HfRhPtIn (space group I-4m2)
functional: PBEsol
V/N: 16.7 Å³ per atom

HfZr3Pt2 (space group P4mm)
functional: MS-B86bl
V/N: 19.6 Å³ per atom

cubic Na3SbSe4 (space group I-43m)
functional: HSE06
V/N: 26.4 Å³ per atom
experiment: volume 26.38 Å³/atom (diffraction)

Sc3Y5O4 (space group C2)
functional: r²SCAN
V/N: 18.5 Å³ per atom

NiAs-type NbS (space group P63/mmc)
functional: HSE06
V/N: 15.2 Å³ per atom
experiment: volume 15.42 Å³/atom (diffraction)

L12 Al3Ti (space group Pm-3m)
functional: PET-MAD-S 1.6 (machine-learned potential)
V/N: 15.5 Å³ per atom

LaGaSe2 (space group P21), at 2 GPa
functional: PET-OMAD-S (machine-learned potential)
V/N: 23.3 Å³ per atom

Zn2TiZr3N2 (space group Pm)
functional: optPBE-vdW
V/N: 15.6 Å³ per atom

SbSeCl (space group P21/m)
functional: LDA
V/N: 26.5 Å³ per atom

InZnIrZr (space group F-43m), +2% uniaxial strain along [110]
functional: MS-B86bl
V/N: 17.3 Å³ per atom

HgCs2Br (space group Cmcm)
functional: PBEsol
V/N: 48.6 Å³ per atom

In7N3Sb4 (space group R3)
functional: HISS+SOC
V/N: 23.9 Å³ per atom

ScIrPtSn (space group I-4m2)
functional: r2SCAN+rVV10
V/N: 16.8 Å³ per atom

Al2ZnNiIr2Zr3 (space group Amm2)
functional: r2SCAN+SOC
V/N: 16.7 Å³ per atom

IrLaCa (space group I4mm)
functional: rMS-RPBEl
V/N: 29.3 Å³ per atom

Au5Sc (space group P4/mmm)
functional: r²SCAN
V/N: 18.1 Å³ per atom